First-principles data

formula, symmetry, case, theory, result, observed
TlSc24In7S48, #146, -, r2SCANh, calculated E_g^SOC 1.94 eV; ρ 3.51 g/cm3; ΔE vs. competing phases 53 meV atom⁻¹, -
Zr3CSb, #63, -, DFT-r2SCAN, heat of formation -0.90 eV per atom, -
Na3Mg2F7, I4/mmm, -, r2SCAN+rVV10, ρ 2.90 g/cm3; ΔE vs. competing phases 59 meV atom⁻¹; E_coh per atom 4.50 eV per atom, -
LaSm3Fe4O12, #6, (1 2 -1) surface plane, r2SCAN+U, surface energy 1.27 J/m2, -
Zr2Fe3Si, #194, (11-23) surface plane, DFT-r2SCAN, surface energy 2.43 J/m2, -
Bi2GeSe4, R-3m, -, r2SCAN+rVV10, heat of formation -0.36 eV per atom, -
MgInF5, C2/c, -, r2SCAN+rVV10, net magnetic moment μ 0.00 μB/atom, -
Ca2Ge3O8, #12, -, DFT-r2SCAN, ρ 4.68 g/cm3; ΔE vs. competing phases 18 meV atom⁻¹; E_coh per atom 5.33 eV per atom, -
KSnSb, #186, -, r2SCAN+rVV10, net magnetic moment μ 0.00 μB/atom, -
Ta3SiC, #63, -, DFT-r2SCAN, G 134 GPa; Young's modulus 343 GPa, -
ikunolite (Bi4S3), R-3m, -, optB86b-vdW, cell volume per atom 28.2 Å³ per atom, volume = 27.83 Å³/atom (diffraction)
BaMn2O3, #71, (1 0 3) surface plane, DFT-r2SCAN, surface energy 0.89 J/m2, -
VCu3Si8P12, #1, -, DFT-r2SCAN, ρ 3.20 g/cm3; ΔE vs. competing phases 76 meV atom⁻¹; E_coh per atom 4.17 eV per atom, -
Ba24CrSi7O40, #119, -, DFT-r2SCAN, G 40 GPa; Young's modulus 104 GPa, -
NbP2, C2/m, -, DFT-r2SCAN, heat of formation -0.77 eV per atom, -
V2FeGe, #40, (0 1 1) surface plane, DFT-r2SCAN, surface energy 2.09 J/m2, -